DFT results

r2SCAN gives Re$_{2}$OsIr in No. 25 an average volume per atom of 14.3 Å³/atom.
r2SCAN predicts that RhIrO$_{4}$ in No. 65 has a shear modulus of 107 GPa and a Young's modulus (Y) of 284 GPa.
Experiment gives GaSb (F-43m) a thermal conductivity of 40 W/(m K) (300 K). r2SCAN gives zinc-blende GaSb in F-43m (temperature: 300) a r2SCAN-BTE phonon thermal conductivity at 300 K, maximised over all directions of 37.71 W/mK, an isotopically pure average lattice thermal conductivity at 300 K (r2SCAN, BTE) of 38.56 W/mK, a four-phonon contribution to the total scattering rate of heat-carrying phonons at 300 K (BTE, r2SCAN) of 19.0 %, a mean free path above which phonons carry half of the heat at 300 K (Boltzmann transport, r²SCAN) of 655.3 nm, a phononic thermal conductivity κ$_{ph}$ parallel to the crystallographic a axis at 300 K from the BTE at the r2SCAN level of 37.71 W/mK and a lattice thermal conductivity along the b axis at 300 K (BTE, r2SCAN) of 37.71 W/mK.
a learned potential, quasi-harmonic to first order, on a structure that the potential relaxed and DFT didn't predicts that PdAl$_{2}$O$_{4}$ in No. 122 has a MLIP-predicted CLTE at T = 300 K, averaged over the three axes of 1.9 10⁻⁶/K, a mean linear thermal expansion coefficient from 300 to 1000 K predicted by a machine-learning potential of 3.5 10⁻⁶/K, a Grüneisen parameter γ at 300 K (MLIP) of 0.36, an α$_{V}$ K$_{T}$ (300 K, ML potential) of 0.76 MPa/K, an a-axis CTE at 300 K (MLIP) of 2.4 10⁻⁶/K and a MLIP-predicted axial thermal expansion coefficient α$_{b}$ at 300 K of 2.4 10⁻⁶/K.
Experiment gives PdS2 (Pbca) a band gap of 0.7 eV. HSE06 predicts that PdS$_{2}$ in No. 15 has a calculated energy gap of 1.09 eV.
r2SCAN gives Fe$_{4}$Co$_{3}$Ni in No. 229 a net magnetization of 2.29 μB per atom.
r2SCAN+U gives AgFeGe2O6 in C2/c an E$_{form}$ of -1.59 eV atom⁻¹.
r2SCAN gives the (10-14) surface of Sc4TiTaMo4C10 in R-3m a surface energy σ of 2.34 J m-2.
a photodiode's simulation (drift-diffusion, with HSE06's gap and carriers and r2SCAN's spectrum) gives InAl$_{4}$Bi$_{2}$Sb$_{3}$ in No. 5 a PD bandwidth of 59.88 GHz, a η × f$_{3dB}$ of 42.83 GHz, a J$_{sat}$ of 25382.4 A/cm² and a QE at 940 nm of 72 %.
HSE06 gives Ba$_{4}$GeAs$_{4}$ in No. 218 a net magnetization of 0.00 μB per atom.
r2SCAN+D4 predicts that the (1-21) surface of (BF3)(SeOF2)(CF4)2 in P1 has a surface energy σ of 0.06 J m-2.
HSE06 with independent particles, at long wavelengths gives PbTi3O7 in P21/m (wavelength: 193) a zero-frequency refractive index n(0) from HSE06 bands in the IPA of 2.24 and a HSE06 independent-particle birefringence in the long-wavelength limit of 0.056.
r2SCAN gives WMoI4 in Cmc21 an average volume per atom of 38.1 Å³/atom.
r2SCAN+rVV10 predicts that Mg$_{2}$PtAg in No. 225 has a crystallographic density D$_{x}$ of 8.91 g/cc, a ΔE vs. competing phases of -14 meV atom⁻¹, a cohesive energy of 3.79 eV atom⁻¹ and a DOS(E$_{F}$) of 0.30 per eV per atom.
phonons at Γ and the response to a field (r2SCAN) gives In$_{2}$SnSe$_{4}$ in No. 164 (temperature: 600, bands: hse06, carriers: holes, doping: 19) an effective phonon energy for polar optical scattering of 18 meV.
r2SCANh gives ZnTa$_{2}$O$_{6}$ in No. 137 (remark: without LO-TO splitting) a highest Γ-point phonon frequency of 939 cm-1.
HSE06 predicts that BaWS$_{4}$ in No. 88 has a calculated E$_{g}$^dir of 2.40 eV.
r2SCAN gives RbBiInF6 in F-43m a current spin polarisation (positive for majority spin) of 0.00 %, a smallest unscreened plasma frequency for any polarisation direction of 2.41 eV, a largest principal value of the plasma frequency tensor of 2.41 eV, a bulk resistivity times mean free path, ρ$_{0λ}$ of 33.9 10⁻¹⁶ Ω m², a (ρλ)_min (best transport axis) of 33.9 10⁻¹⁶ Ω m² and a resistivity times electron mean free path along the axis where the product is largest of 33.9 10⁻¹⁶ Ω m².
r2SCAN+rVV10 predicts that La$_{3}$Sb$_{2}$Te in No. 71 has a crystallographic density D$_{x}$ of 6.32 g/cc, a ΔE vs. competing phases of -4 meV atom⁻¹, a cohesive energy of 5.12 eV atom⁻¹ and a DOS(E$_{F}$) of 0.35 per eV per atom.
r2SCAN predicts that orthorhombic LaYO$_{3}$ has a bulk elastic modulus of 144 GPa.
As measured, KCu3S2 (C2/m) has a band gap of 1.46 eV (powder, UV-vis absorption). HSE06 predicts that KCu$_{3}$S$_{2}$ in No. 166 has a calculated energy gap of 2.14 eV.
r2SCAN+rVV10 gives a (100)-oriented CdIn surface in No. 123 a surface energy σ of 0.57 J m-2.
PBEsol+U, on the structure from r2SCAN+U, of the electrons alone, at long wavelengths predicts that FeTi6TaO16 in C2/m has a refractive index of 2.766 and a birefringence magnitude of 0.235.
r2SCAN gives NaS$_{2}$ in No. 122 an ε$_{∞}$ (r2SCAN) of 4.39.
In the lab, HfO2 (phase not stated) shows a formation enthalpy of -1147.7 kJ/mol. HSE06 gives anatase HfO$_{2}$ an E$_{form}$ of -3.63 eV atom⁻¹.
r2SCANh, of the electrons alone, at long wavelengths gives Zn$_{2}$SnS$_{4}$ in No. 82 a birefringence magnitude of 0.005 and a refractive index of 2.320.
PBEsol, with the gap widened to HSE06's predicts that CdBe3Se4 in Pmn21 (carriers: holes) has a high-frequency dielectric constant with the band gap corrected to the HSE06 value of 5.7 and a total (electronic + ionic) dielectric constant with the gap shifted to that of HSE06 of 8.2.
r2SCAN gives RbTaTeO$_{6}$ in No. 74 a bulk elastic modulus of 129 GPa.
r2SCAN predicts that Cs3VO4 in Pnma has a bulk elastic modulus of 30 GPa.
r2SCAN predicts that Bi2Co3O9 in I23 has a bulk elastic modulus of 103 GPa.
r2SCAN gives AuCu3-type ScGa$_{3}$ a current spin polarisation (positive for majority spin) of 0.00 %, a smallest unscreened plasma frequency for any polarisation direction of 7.16 eV, a largest principal value of the plasma frequency tensor of 7.16 eV, a bulk resistivity times mean free path, ρ$_{0λ}$ of 9.3 10⁻¹⁶ Ω m², a (ρλ)_min (best transport axis) of 9.3 10⁻¹⁶ Ω m² and a resistivity times electron mean free path along the axis where the product is largest of 9.3 10⁻¹⁶ Ω m².
Meep, on r2SCAN with the gap of G₀W₀@r2SCAN predicts that cooperite (PtS) (gap: G0W0, wavelength: 193, period: 100, width: 30, height: 150) has a wire-grid extinction ratio (ER) at λ = 193 nm of 40.0 dB and a wire-grid polarizer transmittance at 193 nm of 26 %.